| Formula | Symmetry | System | Functional | Remark | Result | experimental value |
|---|---|---|---|---|---|---|
| Mo1 O9 Re2 | P-3m1, No. 164 | - | AM05 | - | density of states within about 0.4 eV of the Fermi level 0.179 states/eV per atom | - |
| Ag1 Rb1 S1 | I4/mmm, No. 139 | - | SevenNet-0+D3(BJ) (machine-learned potential) | - | energy of formation -0.70 eV per atom | - |
| Sn2CO6 | C2 | - | PBEsol | - | volume 11.8 Å³ per atom | - |
| InB2AlP4 | Amm2 | -1% uniaxial strain along [001] | PBE | - | mean electron mass 0.57 electron masses | - |
| Ga1 In1 N3 Y1 | C2/m, No. 12 | pressurized to 3 GPa | PBEsol | - | lattice constant a 14.10 Å; lattice constant b 3.295 Å; lattice constant c 6.450 Å; density 7.213 g/cm³; mean distance to the nearest neighbour 2.176 Å; shortest distance from N to its first shell of neighbours 2.130 Å | - |
| lithium arsenide | P63/mmc, No. 194 | - | PET-OMat-S (machine-learned potential) | - | volume 16.1 Å³ per atom | volume 16.27 Å³/atom (diffraction) |
| Ag2 Au1 Bi1 | F-43m, No. 216 | - | PBE | doubtful: the k-mesh, or the interpolation on it, may be too coarse | density of states within about 0.2 eV of the Fermi level 0.495 states/eV per atom; mean Fermi velocity 6.934 10⁵ m/s | - |
| Fe1 Li2 Ni1 O4 | I-4m2, No. 119 | - | PBE | - | density 4.674 g/cm³; mean distance to the nearest neighbour 1.938 Å; lattice constant a 4.070 Å; lattice constant c 8.252 Å; mean distance from the Ni site to its 6 nearest neighbours 2.003 Å | - |
| Co3 Pt2 | C2/m, No. 12 | - | r2SCAN+rVV10 | - | density of states within about 0.2 eV of the Fermi level 0.708 states/eV per atom; spin polarisation near the Fermi level -59.57 %; largest spin moment on one atom 2.038 μB | - |
| C1 N1 Ti4 | I-4m2, No. 119 | +1% isotropic strain within the (001) plane | GFN1-xTB (tight binding) | - | energy relative to the unstrained cell 2.307 meV/atom; mean in-plane stress, positive in tension 2.707 GPa | - |
| ordered Al0.5Ga0.5P | F-43m, No. 216 | - | r2SCAN | doubtful: it includes the strain energy of another functional's geometry | energy relative to the P-4m2 order -0.617 meV/atom | - |
| In3 Mg1 | Pm-3m, No. 221 | - | LDA+U | - | density of states within about 0.2 eV of the Fermi level 0.375 states/eV per atom; mean Fermi velocity 13.01 10⁵ m/s | - |
| Ge1 Si3 Ti3 W1 | Pm, No. 6 | +2.4% biaxial strain parallel to (001), zero out-of-plane strain | r2SCAN | - | density of states within about 0.2 eV of the Fermi level 0.518 states/eV per atom; energy relative to the unstrained cell 15.88 meV/atom; mean in-plane stress, positive in tension 6.501 GPa | - |
| ordered Ge0.75Sn0.25 | P3m1, No. 156 | - | PBE | - | volume 27.3 Å³ per atom | - |
| InAlGa2N3P | Pm | -2% biaxial strain in the (001) plane | LDA | - | energy relative to the unstrained cell 9.906 meV/atom; mean in-plane stress, positive in tension -5.805 GPa | - |
| C2 Hf1 Si1 | P3m1, No. 156 | - | GW (G0W0 from PBE) | - | theoretical smallest direct gap 1.653 eV | - |
| B2 rubidium iodide | - | +1% isotropic strain within the (001) plane | PBE | - | theoretical band gap 3.27 eV | unstrained RbI (rocksalt, Fm-3m): band gap 6.1 eV |
| ordered Rb0.5Na0.5TaO3 | P4/mmm, No. 123 | - | LAK | doubtful | hole mass (harmonic mean over directions) 1.562 m_e | - |
| Ag2 Al1 As1 Ir2 | P4mm, No. 99 | - | PBEsol | - | energy of formation -0.16 eV per atom | - |
| Nb1 O4 Ti1 | Cmmm, No. 65 | - | PBE | doubtful: it includes the strain energy of another functional's geometry | energy of formation -2.74 eV per atom | - |
| delafossite CuInO2 | R-3m | -2% uniaxial strain along [0001] | HSE06 | - | theoretical smallest direct gap 2.520 eV | - |
| 4H-germanium | - | -2.4% isotropic strain within the (0001) plane | Tersoff (force field) | without LO-TO splitting | top optical phonon 351 cm⁻¹ | unstrained Ge (diamond, Fd-3m): highest zone-centre phonon 300.6 cm⁻¹ (Raman) |
| ordered BaZr0.5Ti0.5O3 | P4/mmm, No. 123 | - | PBE | - | theoretical band gap 1.88 eV | BaZr0.5Ti0.5O3 (alloy, Pm-3m): band gap 3.3 eV (diffuse reflectance) |
| ordered Ga0.5Al0.5As | Cm, No. 8 | - | r2SCAN+D3(BJ) | - | energy of formation -0.51 eV per atom | - |